{"compound": "Tl6SeI4 (thallium selenoiodide)", "space_group": "P4/mnc", "method": "HSE06", "cell volume per atom [Å3/atom]": 40.9, "measured": "volume 37.04 Å³/atom (diffraction)"}
{"compound": "cubic V2MnO4", "method": "rev-vdW-DF2", "c33 [GPa]": 226, "c44 [GPa]": 44.6, "c66 [GPa]": 44.6}
{"compound": "V4Ba3O13", "space_group": "C2/c", "method": "PBEsol", "ε∞": 3.58}
{"compound": "V2FeO4", "space_group": "Fd-3m", "method": "optB86b-vdW", "magnetic moment [Bohr magnetons per atom]": 0.00, "measured": "saturation moment per atom 0.279 μB (spinel, 4.2 K)"}